DFT results

trigonal rubidium lutetium scandium sulfide Rb2LuScS4 in P-3m1
functional: r²SCAN+D3(BJ)
static dielectric constant ε_0: 12

monoclinic magnesium cadmium sulfide MgCd5S6 in Cm, -3.6% biaxial strain in the (010) plane
functional: BEEF-vdW
elastic strain energy: 17.67 meV/atom
average in-plane stress (σ_xx + σ_yy)/2 (tensile > 0): -2.809 GPa

RbN3 in P4/mmm, on the lattice of CsN3
functional: hybrid DFT (HSE06)
mean distance to the closest neighbouring atom: 1.712 angstrom
average distance from the Rb site to its 8 nearest neighbors: 3.320 angstrom

rocksalt CsBr
functional: SCAN+rVV10
ΔE relative to the CsCl-type structure: 34.84 meV/atom

hexagonal Pd6Ge2S in P-62m
functional: WC
mean atomic volume: 15 A^3/atom

cubic Al4PN3 in Pm-3m
functional: HISS
bulk modulus K: 216 GPa

rhombohedral potassium erbium telluride KErTe2 in R-3m
functional: DFT (r2SCAN)
remark: doubtful: the cell isn't fully relaxed
calculated VBM–CBM gap: 0.1 eV

Ga2Al2N3Sb in P3m1, at 5 GPa
functional: PET-OMat-S (machine-learned potential)
remark: without LO-TO splitting
highest phonon wavenumber at q = 0 (without LO–TO splitting): 692 1/cm

monoclinic rubidium thallium indium chloride RbTlIn2Cl4 in P2/m
functional: DFT (PBEsol)
remark: doubtful
direction-averaged hole mass m_h (harmonic mean): 0.381 mₑ

tetragonal ZrTa3Si4Te4 in I4mm
functional: DFT (r2SCAN)
average DOS within approximately ±0.4 eV of the Fermi level: 0.352 states/eV per atom

alpha-cristobalite SiO2
functional: DD-RSH-CAM
calculated VBM–CBM gap: 10.7 eV
measured: SiO2 (phase not stated): band gap = 9.0 eV (indirect)

tetragonal scheelite BiVO4
functional: GW (G0W0 from r²SCAN)
calculated VBM–CBM gap: 3.4 eV

tetragonal ScHfGa6 intermetallic in P4/mmm
functional: vdW-DF2
mean atomic volume: 19 A^3/atom

tetragonal Mg3BN3 in P4/mmm, at 15 GPa
functional: PET-OMAD-S (machine-learned potential)
lowest zone-center optical phonon frequency (negative if imaginary): 152.6 1/cm

trigonal nickel rhenium oxide NiRe2O8 in P-3m1, +2% biaxial strain in the (0001) plane
functional: rVV10
calculated VBM–CBM gap: 1.7 eV

cubic LiZrRhPb intermetallic in F-43m
functional: DFT (r2SCAN)
static dielectric constant ε_0: 30

Al2S2IBr in Cm
functional: HSE06+D3
lowest zone-center optical phonon frequency (negative if imaginary): 34.68 1/cm

orthorhombic TaRh2 intermetallic in Cmcm, -3.6% biaxial strain in the (010) plane
functional: SevenNet-l3i5 (machine-learned potential)
lowest zone-center optical phonon frequency (negative if imaginary): 47.98 1/cm

cubic MgTiIrZn intermetallic in F-43m
functional: DFT (r2SCAN)
electron-phonon coupling strength λ: 0.521
electron mean free path at room temperature: 3.082 nm

hexagonal NaICl2 in P63/mmc
functional: GAM
second-order elastic constant C44: -0.38 GPa

CaZnSi in Imma
functional: DFT (r2SCAN)
heat of formation: -0.3 eV per atom

tetragonal LaRh2B2C in I4/mmm
functional: DFT (PBEsol)
remark: without LO-TO splitting
highest phonon wavenumber at q = 0 (without LO–TO splitting): 1225 1/cm

trigonal NaMgTeI in P3m1
functional: DFT (PBEsol)
remark: without LO-TO splitting
highest phonon wavenumber at q = 0 (without LO–TO splitting): 272 1/cm

orthorhombic hafnium germanide HfGe2 in Fddd
functional: GAM
mean atomic volume: 17 A^3/atom
measured: HfGe2 (Cmcm): volume = 18.03 Å³/atom (diffraction)